Computed values

formula	symmetry	case	functional	remark	result	measured
Pt2 Se6 V1	P-3m1, no. 164	-	rev-vdW-DF2	-	enthalpy of formation -0.45 eV atom⁻¹	-
Ba3ZrTi2O9	Pmm2	+1.2% biaxial strain in the (001) plane	LDA	doubtful	hole effective mass (harmonic mean over directions) 1.248 m_e	-
Al2 In1 N3	P3m1, no. 156	on the lattice of GaAl2N3	PBEsol	-	elastic stiffness coefficient c33 491.9 GPa; elastic stiffness coefficient c44 51.70 GPa; Poisson's ratio (Voigt–Reuss–Hill average) 0.375; vL (polycrystal) 8.224 km s⁻¹; S-wave velocity of the polycrystalline material 3.678 km s⁻¹; Debye temperature (elastic) 559.2 K	-
Mg1 Mn1 S2	C2/m, no. 12	+2.25% shear strain between [001] and [010]	HSE06	-	net spin moment 0.00 μ_B/atom	-
AlB3N4	C2/m	at 2 GPa	r²SCAN+rVV10	-	calculated lowest direct band-gap energy E_dir 2.808 eV	-
witherite (BaCO3)	Pnma	-	PBEsol	without LO-TO splitting	highest optical phonon frequency at Γ 1506 cm^-1	highest zone-centre phonon = 1520 cm⁻¹ (unpolarised Raman)
Hf1 O6 Pb2 Sn1	P4mm, no. 99	-	MACE-MPA-0 (machine-learned potential)	without LO-TO splitting	highest optical phonon frequency at Γ 710 cm^-1	-
N4 Nb2 Ta1 Zr1	P-6m2, no. 187	-3% uniaxial strain along [0001]	PET-MAD-S 1.6 (machine-learned potential)	-	average volume per atom 10.8 Å3/atom	-
O1 Sr1	P6_3/mmc, no. 194	started as wurtzite	PBE+D3	-	relative energy (rocksalt phase = 0) 80.11 meV/atom	-
Ca1 Hf1 Pd10	P6/mmm, no. 191	-	PBEsol	-	calculated energy gap 0.00 eV	-
Cr1 O6 Re1	P4/mmm, no. 123	at 5 GPa	LDA	-	N(EF) 0.306 states/eV per atom	-
Fe1 Mn1 Pt2	Pmmm, no. 47	-	optB86b-vdW	-	density of states within about 0.4 eV of the Fermi energy 0.704 states/eV per atom; largest local magnetic moment (spin contribution) 3.363 μ_B	-
Mo3 Re1 S4 Te4	Pm, no. 6	+1.6% biaxial strain in the (001) plane	rev-vdW-DF2	-	average volume per atom 21.7 Å3/atom	-
Al1 Ga1 O3	R3c, no. 161	-3% biaxial strain in the (0001) plane	PBE	doubtful	average in-plane stress (σxx + σyy)/2 (tensile > 0) -16.23 GPa	-
Co1 Pd1 Si2	P2_1, no. 4	+0.5% biaxial strain in the (001) plane	PBE	-	average volume per atom 12.6 Å3/atom	-
ordered HfSn0.5Si0.5O4	Cmm2, no. 35	-1.5% biaxial strain in the (010) plane	PBE	-	longest O bond length in the first coordination shell 2.107 angstrom; εzz (z normal to the (010) plane) 0.671 %	-
hexagonal close-packed Ag	-	+2.4% biaxial strain in the (10-10) plane	PBEsol	-	average volume per atom 17.0 Å3/atom	unstrained Ag (P63/mmc): volume = 17.81 Å³/atom (diffraction)
Al1 Mg2 Pd1	F-43m, no. 216	-	PBEsol	-	lowest q = 0 optical phonon frequency ν_opt (minus sign if imaginary) 117.7 cm^-1	-
K1 Li1 N2 Sn1	P-4m2, no. 115	-0.5% biaxial strain in the (100) plane	r2SCAN	-	effective mass of electrons 0.22 m_e	-
S1 Sb2 Se1 Te1	-	free-standing 2D crystal, +3% biaxial strain in its plane	HSE06@PBE	doubtful	E_vac − E_VBM 5.48 eV	-
HfZrW2S8	C2/m	-	PET-OMAD-S (machine-learned potential)	-	K0 59 GPa	-
6H-SiC	P6_3mc, no. 186	-	Tersoff (force field)	-	Hill-averaged shear modulus GH 182.1 GPa; isotropic Young's modulus in the Voigt–Reuss–Hill (VRH) scheme 430.0 GPa; elastic stiffness coefficient c11 485.0 GPa; elastic stiffness coefficient c12 123.4 GPa; elastic stiffness coefficient c13 64.47 GPa; elastic stiffness coefficient c33 544.1 GPa	shear modulus = 195 GPa (α (mainly 6H), ceramic, hot-pressed, Al-based sintering aid, ultrasonic wave speeds), Young's modulus = 450 GPa (α (6H)), C11 = 502 GPa (6H, single crystal), C12 = 95 GPa (6H, single crystal), C13 = 52 GPa (6-layer polytype, single crystal, 300 K), C33 = 564 GPa (6H, single crystal, 298 K, mixed polytype specimen, predominantly 6H)
ordered W0.5Mo0.5O2	Cm, no. 8	at 1.5 GPa	r2SCAN	doubtful	effective mass of electrons 0.64 m_e	-
ordered Cd0.5Hg0.5S0.5Te0.5	P3m1, no. 156	+1.6% biaxial strain in the (0001) plane, other dimensions held	r2SCAN	-	lowest q = 0 optical phonon frequency ν_opt (minus sign if imaginary) 20.28 cm^-1	-
ordered Cd0.75Zn0.25S0.25Se0.75	Cm, no. 8	+2% biaxial strain in the (001) plane	HSE06@PBE	-	calculated energy gap 1.46 eV	-
O8 Ru3 W1	P2/m, no. 10	+4.5% biaxial strain in the (001) plane, other dimensions held	r2SCAN	doubtful: the average over energy may be far from the value at the Fermi level itself, and can even change the other way	density of states within about 0.4 eV of the Fermi energy 0.596 states/eV per atom	-
Fe2 Mn1 Pt1	P-6m2, no. 187	-	PBE	doubtful	net spin moment 0.66 μ_B/atom	-
ordered CrS0.5Se0.5	P4mm, no. 99	on the lattice of Fe2SSe	rev-vdW-DF2	doubtful	net spin moment 0.22 μ_B/atom	-
TiC	Fm-3m	on the lattice of HfC	PBE	-	density of states within about 0.2 eV of the Fermi energy 0.176 states/eV per atom; mean Fermi speed 5.363 10⁵ m/s; Drude plasma energy ħω_p averaged over directions 3.273 eV; orientation-averaged ρλ product 25.85 10⁻¹⁶ Ω m²	-
Co3 Ge2 Si1 Ti3	P-6, no. 174	at 4 GPa	PBEsol	-	calculated energy gap 0.00 eV	-
kesterite Ag2ZnGeS4	-	-	PBE0@PBE	-	calculated energy gap 2.72 eV	Ag2ZnGeS4 (tetragonal, I-42m): band gap = 2.5 eV
Ge1 O6 Si2	C222, no. 21	+2% biaxial strain in the (010) plane, other dimensions held	mBJ	-	effective mass of electrons 0.61 m_e	-